Simulation summary

r2SCAN run on hercynite (FeAl2O4) finished: maximum on-site magnetic moment = 3.24 Bohr magnetons, magnetization = 0.00 T, energy of the lowest non-ferromagnetic order relative to the ferromagnetic state = -25 meV per magnetic atom
B3LYP run on Pb7GaZr8O24 in No. 1 (remark: the magnetic order is undecided) finished: maximum on-site magnetic moment = 0.13 Bohr magnetons, magnetization = 0.02 T
HSE06 run on Cs24Cr7MoO28 in No. 1 (remark: the magnetic order is undecided) finished: maximum on-site magnetic moment = 1.49 Bohr magnetons, magnetization = 0.00 T, energy of the lowest non-ferromagnetic order relative to the ferromagnetic state = -35 meV per magnetic atom
r2SCAN run on CaMn2Ge2 in No. 139 finished: maximum on-site magnetic moment = 3.68 Bohr magnetons, magnetization = 0.00 T, absolute value of the spin polarization at E_F = 0.00 %, energy of the lowest non-ferromagnetic order relative to the ferromagnetic state = -186 meV per magnetic atom [measured: ordered moment = 2.67 μB (for Mn, 2 K, neutron powder diffraction)]
r²SCAN+rVV10 run on GdMgNi3B in No. 191 finished: maximum on-site magnetic moment = 7.15 Bohr magnetons, magnetization = 1.03 T, absolute value of the spin polarization at E_F = 25 %, energy of the lowest non-ferromagnetic order relative to the ferromagnetic state = 18 meV per magnetic atom
r2SCAN run on YFe3 in P63/mmc finished: maximum on-site magnetic moment = 2.73 Bohr magnetons, magnetization = 1.20 T, absolute value of the spin polarization at E_F = 52 %, energy of the lowest non-ferromagnetic order relative to the ferromagnetic state = 59 meV per magnetic atom [measured: YFe3 (R-3m): ordered moment = 1.77 μB (polycrystal, for Fe, 2 K, mean over Fe sites), net moment = 1.33 μB/atom (at 2 K, by SQUID magnetometry, on a polycrystal)]
r²SCAN+U run on Mn3V2Si3O12 in Ia-3d (remark: the magnetic order is undecided) finished: maximum on-site magnetic moment = 4.40 Bohr magnetons, magnetization = 1.07 T, energy of the lowest non-ferromagnetic order relative to the ferromagnetic state = 0.0 meV per magnetic atom
r²SCAN+U run on Na2Ni3O5 in No. 12 (remark: the magnetic order is undecided) finished: maximum on-site magnetic moment = 1.42 Bohr magnetons, magnetization = 0.24 T, absolute value of the spin polarization at E_F = 100 %, energy of the lowest non-ferromagnetic order relative to the ferromagnetic state = -30 meV per magnetic atom